Calculated properties

PET-OMat-S (machine-learned potential) predicts that monoclinic PbSi$_{3}$C$_{3}$Sn [Cm] has an atomic volume of 16.1 A^3/atom.
r²SCAN gives tetragonal gallium aluminum arsenide (Ga$_{2}$AlAs$_{3}$) [I$\bar{4}$m2] (+1% (001) biaxial strain) an atomic volume of 23.2 A^3/atom.
SCAN gives rock-salt AgCl [Fm-3m] an atomic volume of 21.0 A^3/atom. As measured, it has a volume of 21.33 Å³/atom (diffraction).
SevenNet-l3i5 (machine-learned potential) predicts that rhombohedral scandium indium gallium oxide (ScIn$_{2}$GaO$_{6}$) [R3] (-1.5% (10$\bar{1}$0) biaxial strain) has an atomic volume of 11.9 A^3/atom.